Simulation summary

MgBi4S7 (C2/m) was studied in r2SCAN+rVV10, where its bulk elastic modulus equals 46 GPa.

Within r2SCAN, RuP (Pnma) is found to have a bulk elastic modulus of 207 GPa.

Mo5TaHTe8 (P3_1) was studied in r2SCAN, where its bulk elastic modulus equals 36 GPa.

CaCoGa5 (P4/mmm) was studied in r2SCAN, where its bulk elastic modulus equals 78 GPa.

Ra2Pa2O7 (Fd-3m) was studied in r2SCAN, where its bulk elastic modulus equals 116 GPa.

Within PBEsol, ε-iron monosilicide is found to have a bulk elastic modulus of 239 GPa. As measured, it has a bulk modulus of 168 GPa (B20 cubic, 300 K, high-pressure powder XRD).

Zr6Mg2N9 (Cmcm) was studied in r2SCAN, where its bulk elastic modulus equals 221 GPa.

Zn2Ni11O13 (Immm) was studied in r2SCAN+U, where its bulk elastic modulus equals 209 GPa.

Within r2SCAN+rVV10, CeTe2I2 (C2/m) is found to have a bulk elastic modulus of 9 GPa.

Within r2SCAN, PdGeO3 (Pnma) is found to have a bulk elastic modulus of 138 GPa.

ordered Mg1.5Hg0.5Pt3Ga (P4/mmm) was studied in r2SCAN, where its bulk elastic modulus equals 165 GPa.

MgK2SiTe4 (I-42m) was studied in r2SCAN, where its bulk elastic modulus equals 20 GPa.

SnHf3O8 (P2) was studied in r2SCAN, where its bulk elastic modulus equals 191 GPa.

Within r2SCAN+U, α-copper pyroarsenate is found to have a bulk elastic modulus of 77 GPa.

Within r2SCAN, NiMg3Li2 (P-3m1) is found to have a bulk elastic modulus of 45 GPa.

Sn4FeCr (I422) was studied in r2SCAN, where its bulk elastic modulus equals 72 GPa.

Re3W25GeAs (P4mm) was studied in r2SCAN, where its bulk elastic modulus equals 259 GPa.

Within r2SCAN+rVV10, YScGe2 (Amm2) is found to have a bulk elastic modulus of 93 GPa.

Al2TeSe2 (I41md) was studied in r2SCAN+rVV10, where its bulk elastic modulus equals 28 GPa.

LiIrGa2 (Fm-3m) was studied in r2SCAN, where its bulk elastic modulus equals 142 GPa.

Within r2SCAN, NaSr4GdAg6As6O24 (P1) is found to have a bulk elastic modulus of 62 GPa.

beryllium sulfide (R3m) was studied in r2SCAN, where its bulk elastic modulus equals 87 GPa. Experiment gives BeS (F-43m) a bulk modulus of 105 GPa.

La3Ga3Al2O12 (Ia-3d) was studied in r2SCAN, where its bulk elastic modulus equals 166 GPa.

Within r2SCAN+rVV10, Li7BiS2 (I41md) is found to have a bulk elastic modulus of 35 GPa.

ordered Cs0.5Li1.5Ni5TeO9 (C2/m) was studied in r2SCAN+U, where its bulk elastic modulus equals 87 GPa.

V6Ca4Ba6O25 (P-3) was studied in r2SCAN, where its bulk elastic modulus equals 71 GPa.

Within r2SCAN+rVV10, Co5Ge2Bi (P6_3/mmc) is found to have a bulk elastic modulus of 85 GPa.

Within r2SCAN, Mo3Ta2Mg2Si2N10 (C2/m) is found to have a bulk elastic modulus of 140 GPa.

Within r2SCAN, ordered Sn0.75Ge0.25O2 (P2_1/c) is found to have a bulk elastic modulus of 216 GPa.

Within r2SCAN, strontium boroarsenate (P3_1) is found to have a bulk elastic modulus of 92 GPa.

AgAu2In3O6 (C2/m) was studied in r2SCAN+rVV10, where its bulk elastic modulus equals 140 GPa.

FePd5Pt4Cu2 (P4/mmm) was studied in r2SCAN, where its bulk elastic modulus equals 205 GPa.